First-principles data

rhombohedral MnSc2GaO6 (R3m) was studied in r²SCAN, where its average volume per atom equals 11.0 A^3/atom. La2Co6Ni11C3 (R-3m) was studied in r²SCAN, where its average volume per atom equals 12.0 A^3/atom. Within r²SCAN, tetragonal YSb2O4Cl (P4/mmm) is found to have an average volume per atom of 15.6 A^3/atom. Within r²SCAN, Cs2TlBiF6 (Fm-3m) is found to have an average volume per atom of 23.5 A^3/atom. In the lab, Cs2TlBiF6 (Fm-3m) shows a volume of 23.01 Å³/atom (diffraction). Within GGA-PBE, tetragonal BiCoO3 is found to have an average volume per atom of 13.5 A^3/atom. orthorhombic SO3 (Pna21) was studied in r²SCAN+rVV10, where its average volume per atom equals 12.6 A^3/atom. In the lab, SO3 (P21/c) shows a volume of 13.78 Å³/atom (diffraction). Within GGA-PBE, orthorhombic NaLi3GeO4 (Ama2) is found to have an average volume per atom of 10.8 A^3/atom. As measured, NaLi3GeO4 (I41/a) has a volume of 10.90 Å³/atom (293 K, diffraction). orthorhombic KCoIO6 (C2221) was studied in r²SCAN+U, where its average volume per atom equals 14.4 A^3/atom. MoAl5 (P6322) was studied in GGA-PBE, where its average volume per atom equals 15.5 A^3/atom. As measured, it has a volume of 15.43 Å³/atom (diffraction). Within r²SCAN, Ba2LuUO6 (Fm-3m) is found to have an average volume per atom of 16.3 A^3/atom. Within r²SCAN, orthorhombic LuPdSn (Pnma) is found to have an average volume per atom of 21.1 A^3/atom. Within GGA-PBE, Ti2VMo (F-43m) is found to have an average volume per atom of 15.6 A^3/atom. Ba3Ho4O9 (R3) was studied in r²SCAN, where its average volume per atom equals 16.8 A^3/atom. Measurements on it find a volume of 16.86 Å³/atom (diffraction). Within r²SCAN, Sr2Bi2O2Se3 (C2/m) is found to have an average volume per atom of 24.8 A^3/atom. Experimentally, Sr2Bi2O2Se3 (P21/c) has a volume of 24.33 Å³/atom (295 K, diffraction). triclinic EuSO4·H2O (P1) was studied in r²SCAN, where its average volume per atom equals 11.9 A^3/atom. Ba2Fe2O5 (C2) was studied in r²SCANh, where its average volume per atom equals 16.1 A^3/atom. Within r²SCAN, rhombohedral HfTa2W2C5 (R-3m) (spin polarization neglected) is found to have an average volume per atom of 11.1 A^3/atom. KMoO3 (Pm-3m) was studied in rev-vdW-DF2, where its average volume per atom equals 12.1 A^3/atom. cubic Ba2MgTeO6 (Fm-3m) was studied in HSEsol, where its average volume per atom equals 13.0 A^3/atom. tetragonal ordered In0.5Ga0.5Te (I4/mcm) was studied in GGA-PBEsol, where its average volume per atom equals 28.5 A^3/atom. trigonal RbKPtC2 (P-3m1) was studied in r²SCAN+rVV10, where its average volume per atom equals 24.5 A^3/atom. trigonal Hg3MnS2F6 (P-3m1) was studied in r²SCAN+rVV10, where its average volume per atom equals 17.6 A^3/atom. Within GGA-PBE, LaTaO4 (P2/c) is found to have an average volume per atom of 14.1 A^3/atom. Measurements on LaTaO4 (Cmc21) find a volume of 13.72 Å³/atom (diffraction). Within r²SCAN, Si3B4O12 (R3) is found to have an average volume per atom of 26.4 A^3/atom.